1. 2H-BaNiO3, biaxial ε∥ = -1%, (11-20) plane: HSE lattice parameter a 5.610 Å, length of lattice vector c 4.731 Å, crystallographic density Dx 6.235 g cm⁻³, mean nearest-neighbour distance 2.044 Å, distance from nickel to the closest atom in its first coordination shell 1.854 Å, d_max from Ni to its first coordination shell 1.854 Å [experimental value: unstrained BaNiO3 (2H hexagonal perovskite, P63/mmc): a = 5.64, c = 4.81 Å (powder, 300 K, XRD)]
2. Hg6TeS3Se2, ultrathin sheet: GGA-PBEsol (remark: doubtful) electron affinity (EA) 4.9 eV
3. Cu3Ag (space group Pmm2): r²SCAN crystallographic density Dx 9.512 g cm⁻³, mean nearest-neighbour distance 2.569 Å, lattice parameter a 2.683 Å, length of lattice vector b 4.265 Å, length of lattice vector c 4.555 Å, average Cu-site bond length (12 nearest neighbors) 2.638 Å
4. Mg3In2Sn3 (space group Immm): rSCAN calculated VBM–CBM gap 0.0 eV
5. ScSiIO6 (space group P312): M05 calculated VBM–CBM gap 3.5 eV
6. SnMoS4 (space group Pmma): rev-vdW-DF2 cell volume per atom 20 A^3/atom
7. Ta6PdPt (space group Pm-3), +0.8% uniaxial strain parallel to [111]: PBEsol+DMFT maximum long-time d-shell magnetic moment in the paramagnetic phase 0.011 μ_B, maximum instantaneous local moment of a d shell 0.888 μ_B, quasiparticle mass renormalization 1.004
8. Ru3Co2Rh3 (space group Pmm2), +3% shear, axes [010] and [001]: r²SCAN mean nearest-neighbour distance 2.574 Å, distance from cobalt to the closest atom in its first coordination shell 2.555 Å, d_max from Co to its first coordination shell 2.699 Å
9. Ba2SrZr2SnO9 (space group P-3m1): SevenNet-0 (machine-learned potential) (remark: without LO-TO splitting) highest-frequency Γ mode without LO–TO splitting 768 cm⁻¹
10. CoPt3 (space group C2/m), magnetic ordering: 90° spiral: GGA-PBEsol N(E) within ~0.4 eV of EF 1.521 states/eV per atom, largest atomic spin magnetic moment 1.727 μ_B, energy relative to the state initialized with parallel spins 224.9 meV per Co atom [experimental value: CoPt3 (Cu3Au type, Pm-3m): ordered moment = 1.64 μB (for Co, atomically ordered)]
11. HfCrIr6 (space group P4/mmm): r2SCAN-L formation energy -0.5 eV atom⁻¹
12. Hf2GaAl3 (space group R-3m): GGA-PBEsol cell volume per atom 17 A^3/atom